First-principles data

At the PBE level, RuPdSi2 (space group Pmc2_1) shows a V/N of 14 Å³/atom.
According to r²SCAN, fluorite titania (space group Fm-3m) has a V/N of 9 Å³/atom. Experiment gives TiO2 (P42/mnm) a volume of 10.38 Å³/atom (diffraction).
According to PET-MAD-S 1.6+D3(BJ) (machine-learned potential), In8TeSSe6 (space group Cm) (+0.8% biaxial strain in the (100) plane) has a V/N of 30 Å³/atom.
According to PBEsol, CuAu-type Ga0.5In0.5As has a V/N of 25 Å³/atom.
According to PBEsol, chalcopyrite zinc germanium arsenide has a V/N of 22 Å³/atom. When it is measured, the volume is 22.40 Å³/atom (diffraction).
At the PBEsol level, ordered In0.25Ga0.75As (space group P3m1) shows a V/N of 24 Å³/atom.
According to PET-OMat-S (machine-learned potential), Hf2ZrO6 (space group P-3m1) has a V/N of 11 Å³/atom.
At the PBE+U level, CrCoBeO4 (space group Pnma) shows a V/N of 9 Å³/atom.
According to revPBE+D3(BJ), ordered NaBr0.25Cl0.75 (space group Pm-3m) (+4.5% biaxial strain in the (001) plane) has a V/N of 25 Å³/atom.
At the GFN1-xTB (tight binding) level, Ga2Al2NP3 (space group Pm) shows a V/N of 20 Å³/atom.
At the PBE level, Sn2MgO5 (space group Cmcm) shows a V/N of 14 Å³/atom.
According to PET-MAD-S 1.6 (machine-learned potential), Cu4LiPSb2 (space group P4/mmm) has a V/N of 21 Å³/atom.
According to CHGNet 0.3.0 (machine-learned potential), zirconium dioxide (space group P4_2/nmc) (+2.4% biaxial strain in the (001) plane) has a V/N of 12 Å³/atom. Experimentally, unstrained ZrO2 (P42/nmc) has a volume of 11.16 Å³/atom (diffraction).
At the PET-OMat-S (machine-learned potential) level, GaIn2P3 (space group P3m1) (+0.5% biaxial strain in the (0001) plane) shows a V/N of 25 Å³/atom.
According to PBE, YIn2Ga9N12 (space group P1) (-1.5% biaxial strain in the (010) plane) has a V/N of 13 Å³/atom.
At the PBE level, cubic CsO4Cl shows a V/N of 22 Å³/atom. As measured, CsO4Cl (F-43m) has a volume of 21.01 Å³/atom (diffraction).